Calculated properties

* RuP2 [Pnnm, No. 58], using the FeP2 cell parameters: r2SCAN average electron effective mass 0.51 m₀
* elpasolite Cs2KInF6 [Fm-3m, No. 225], +3% [110]/[001] shear strain: PBE (remark: doubtful) hole effective mass mh* harmonically averaged over directions 6.923 m₀
* RbMgInP2 [P-4m2, No. 115]: PET-MAD-S 1.6 (machine-learned potential) formation enthalpy -0.6 eV/atom
* 15R-SiC [R3m]: PBEsol formation enthalpy -0.3 eV/atom; vs lab value: formation enthalpy = -65.6 kJ/mol (15R, 298 K)
* ZnHgS2 [P-4m2, No. 115], uniaxial ε_[100] = +1.5%, ε⊥ = 0: PBEsol ⟨dNN⟩ 2.396 angstrom, shortest S–neighbor distance in the first coordination shell 2.345 angstrom, longest S–neighbour distance in the first coordination sphere 2.544 angstrom
* WMo2ReS8 [P3m1], +1% biaxial strain in the (0001) plane: PBE+D3(BJ) spin polarisation near the Fermi level 18.60 %, largest local magnetic moment (spin contribution) 0.408 μB, strain energy Es 1.523 meV/atom, ⟨σ∥⟩ (tension positive) 1.936 GPa
* Al2NP [P3m1, No. 156]: PET-MAD-S 1.6+D3(BJ) (machine-learned potential) (remark: without LO-TO splitting) ω_max(Γ) 772 cm-1
* Na2Be2AsSb [P-6m2]: PBEsol lowest zone-centre optic mode frequency (negative when imaginary) 56.62 cm-1
* SnCP2H5I3 [Amm2]: r2SCAN formation enthalpy 0.0 eV/atom
* Ag3Ni3Sn2 [R3m, No. 160]: PET-OMat-S (machine-learned potential) (remark: without LO-TO splitting) ω_max(Γ) 191 cm-1
* MgO, 2D sheet: LDA average two-dimensional elastic modulus E2D 189.4 N/m
* Ag2In2Si [Cm, No. 8]: AM05 calculated energy gap 0.0 eV
* Rb2S3 [Cmc2_1, No. 36]: PET-OMat-S (machine-learned potential) average volume per atom 32 Å³/atom; vs lab value: volume = 30.28 Å³/atom (diffraction)
* Hf2SnSiO8 [Cmm2, No. 35]: PBE density 7.656 g/cc, ⟨dNN⟩ 1.931 angstrom, cell length a 6.615 angstrom, b 6.661 angstrom, c-axis length 6.219 angstrom, average distance from the Sn site to its 6 nearest neighbors 2.093 angstrom
* Ti2W2AlC3 [P3m1, No. 156], +1% biaxial strain parallel to (0001): PET-OMat-S (machine-learned potential) strain energy Es 3.169 meV/atom, ⟨σ∥⟩ (tension positive) 4.117 GPa
* ScInSi2O7 [C2/c, No. 15]: mBJ hole effective mass mh* harmonically averaged over directions 3.443 m₀